{"formula": "half-Heusler HfNiSn", "sg": "F-43m", "case": "+3.6% biaxial strain in the (001) plane, other dimensions held", "xc": "GW (G0W0 from PBE)", "calculated minimum direct band gap [eV]": 1.755}
{"formula": "Li2ZnGe", "sg": "F-43m, #216", "xc": "HSEsol", "calculated bandgap [eV]": 0.4}
{"formula": "2H-stannic sulfide", "sg": "P-3m1, #164", "case": "-1% biaxial strain parallel to (0001)", "xc": "r2SCAN+D3(BJ)", "volume [A^3/atom]": 23}
{"formula": "AlB2-type VB2", "sg": "P6/mmm", "case": "+1.5% uniaxial strain along [11-20]", "xc": "r2SCAN", "electrical resistivity at 300 K [micro-ohm cm]": 8, "experimental value": "unstrained VB2 (AlB2 type, P6/mmm): resistivity 16 μΩ cm (293 K)"}
{"formula": "TiCrC2", "sg": "R-3m", "xc": "LDA", "mean density of states in a window of roughly ±0.2 eV centred on EF [states/eV per atom]": 0.513, "average Fermi velocity [10⁵ m/s]": 2.714}
{"formula": "TaNbC2", "sg": "P-3m1, #164", "xc": "MACE-MPA-0 (machine-learned potential)", "volume [A^3/atom]": 12}
{"formula": "TaHfC2", "sg": "P4/mmm", "xc": "LDA", "remark": "without LO-TO splitting", "highest optical phonon frequency at Γ [cm^-1]": 658}
{"formula": "Ba3SrN2Br2", "sg": "Pm", "xc": "LDA", "remark": "doubtful: it includes the strain energy of another functional's geometry", "Sr2NBr–Ba2NBr mixing energy (R-3m endmembers as reference) [meV atom⁻¹]": 11.85}
{"formula": "BaAu2", "sg": "P6/mmm", "case": "-1% biaxial strain in the (10-10) plane", "xc": "r2SCAN", "volume [A^3/atom]": 28, "experimental value": "unstrained BaAu2 (P6/mmm): volume 27.44 Å³/atom (diffraction)"}
{"formula": "Cu3VSe4 (copper vanadium selenide)", "sg": "P-43m, #215", "xc": "PW91", "calculated bandgap [eV]": 0.8}
{"formula": "cadmoselite (cadmium(II) selenide)", "case": "-3% biaxial strain parallel to (0001)", "xc": "PBEsol", "calculated minimum direct band gap [eV]": 0.409, "experimental value": "unstrained CdSe (hexagonal, P63mc): band gap 1.74 eV"}
{"formula": "NaCl (common salt)", "xc": "HSE06@PBE", "calculated minimum direct band gap [eV]": 6.497, "experimental value": "band gap 8.75 eV (rock salt, mostly low-temperature values)"}